DFT results

## hexagonal Ga₂W₆N₉ (space group P6̄2m)
r2SCAN results
magnetic moment: 0.00 Bohr magnetons per atom

## hexagonal ThRuZnH₂(101̄0) slab (space group P6₃/mmc)
PBEsol results
γ_surf: 1.35 J/m^2

## monoclinic K₂InCr₂HfSe₈ (space group C2/m)
r2SCAN results
remark: the magnetic order is undecided
magnetic moment: 0.38 Bohr magnetons per atom

## LaCuO3 (space group R-3c)
r²SCAN+U results
magnetic moment: 0.00 Bohr magnetons per atom

## orthorhombic BaB₄O₇ (space group Pmn2₁)
r2SCAN results
self-trapping energy for holes: 0.90 eV
ε_STH − ε_VBM: 2.34 eV

## Ta5S2 (space group I4/mmm), (001) surface
r²SCAN+rVV10 results
WF: 3.97 eV

## rhombohedral LiNbTeO₆ (space group R3)
r2SCAN results
calculated band gap: 2.81 eV

## tetragonal Mg₁₆ThSi₇O₃₂ (space group I4̄2m)
r²SCAN0 results
calculated band gap: 7.76 eV

## Lu3TaO7 (space group C2221)
r²SCANh results
V/N: 12.7 Å³ per atom

## tetragonal YIr₄B₄ (space group P4₂/n)
r2SCAN results
calculated band gap: 0.00 eV

## monoclinic Sr₂CaCrO₆ (space group P2₁/c)
r²SCAN+U results
magnetic moment: 0.00 Bohr magnetons per atom

## monoclinic SiTeS (space group P2₁/c), start: r²SCAN
GW (G0W0@r²SCAN) results
calculated band gap: 2.81 eV

## cubic Ir₇Zn₄Ge₆ (space group Im3̄m)
r2SCAN results
G: 75 GPa
Young's modulus of elasticity: 199 GPa

## SrThPd6 (space group P4/mmm)
r2SCAN results
ΔEf: -0.69 eV atom⁻¹

## cubic Mn₄Ni₇Ge₆ (space group Im3̄m)
r2SCAN results
remark: the magnetic order is undecided
largest atom-resolved magnetic moment: 3.99 μB
μ_0M_s: 0.00 T
Fermi-level spin polarization magnitude: 0.00 %
FM stabilisation energy against the most favourable competing order: -2 meV per magnetic atom

## cubic NiCu₆Al₈ (space group Pm3̄m)
r2SCAN results
crystallographic density Dx: 5.46 g/cm³
energy above the convex hull of competing phases: 51 meV/atom
cohesive energy Ec: 4.04 eV atom⁻¹
DOS at the Fermi level: 0.18 per eV per atom

## rhombohedral GaSiAsSe (space group R3m)
r2SCAN results
G: 18 GPa
Young's modulus of elasticity: 43 GPa

## orthorhombic CaAgAsO₄ (space group Cmcm)
HSE06 results
V/N: 14.0 Å³ per atom

## tetragonal PbNd₄Te₃ (space group I4/mmm)
r²SCAN+rVV10 results
ΔEf: -1.53 eV atom⁻¹

## V3O5 (space group P-1)
r²SCAN+U results
ΔEf: -2.52 eV atom⁻¹
measured: V3O5 (P2/c): formation enthalpy = -1979 kJ/mol (powder, 298.15 K, combustion calorimetry)

## triclinic Nd₆Mg₃O₂N₂Se₆F₂(12̄2) slab (space group P1̄)
r2SCAN results
remark: on (1−22), next to N and Nd
DFT-r2SCAN reaction barrier for H₂ dissociation starting from the free molecule and clean surface: 0.24 eV
kinetic barrier to dissociation of surface-bound H₂ with the r2SCAN meta-GGA: 0.39 eV
DFT-r2SCAN transition-state energy for bond cleavage in H₂: 0.24 eV
energy of dissociatively adsorbed H₂ with adjacent fragments, using the r²SCAN functional: -0.24 eV

## monoclinic Al₁₆O₂₃ (space group C2)
HSE06 results
calculated band gap: 5.46 eV

## monoclinic MgZnSi₂N₄(010) slab (space group Pc)
r2SCAN results
γ_surf: 2.12 J/m^2

## cubic Ag₂Pd₂O₇ (space group Fd3̄m), neutral oxygen-site vacancy, at the O-rich extreme
PBEsol results
defect formation energy: 0.93 eV

## BaTaO3 (space group Pm-3m), (111) surface
r2SCAN results
γ_surf: 1.47 J/m^2

## trigonal BiGaTeO₆ (space group P3̄1c)
HSE06 results
ΔEf: -1.34 eV atom⁻¹

## rhombohedral HgGa₂Se₂ (space group R3̄m)
r²SCAN+rVV10 results
calculated band gap: 1.44 eV

## V2Mo2O11 (space group P-1)
r2SCAN results
energy above the convex hull of competing phases: 24 meV/atom

## TiSnTe (space group P4/nmm)
r2SCAN results
G: 53 GPa
Young's modulus of elasticity: 131 GPa

## orthorhombic CaPd₄Al (space group Cmmm)
r2SCAN results
V/N: 17.6 Å³ per atom

## hexagonal ErNi₂Al(0001) slab (space group P6₃/mmc)
RPA, on RPBE's structures results
ΔE_ads of CO at the RPA level: -1.91 eV

## monoclinic Sn₂TeI₂ (space group P2₁/m)
HSE06 results
calculated band gap: 1.50 eV